tantalum vanadium rhenium silicide (Ta$_4$VRe$_6$Si) [Amm2]
functional: N12
calculated bandgap: 0.0 eV

Sr$_2$YSbO$_6$ [R$\bar{3}$], (11$\bar{2}$0)-oriented surface, 5.9 Å thin film
functional: HISS
calculated bandgap: 4.7 eV

HgZnS2 [I-42d]
functional: WC
calculated bandgap: 0.5 eV

HfZrNb4Mo2B8 [P2/m]
functional: DFT-PBEsol
calculated bandgap: 0.0 eV

NbAuAl intermetallic [P$\bar{6}$m2]
functional: MS-B86bl
calculated bandgap: 0.0 eV

tin oxide (SnO) [Pca2$_1$], nanosheet, N = 2 layers
functional: HISS
calculated bandgap: 3.2 eV
measured: SnO (P4/nmm): optical gap = 4.2 eV (nanostructure, 1 layer, electron energy-loss onset)

La2Ni3PtGe4 [P-4m2]
functional: mBEEF
calculated bandgap: 0.0 eV

tin lead oxide (SnPb$_3$O$_8$) [Pm]
functional: DFT-r2SCAN
remark: doubtful: the gap is so narrow that the bands may be crossed or inverted
calculated bandgap: 0.1 eV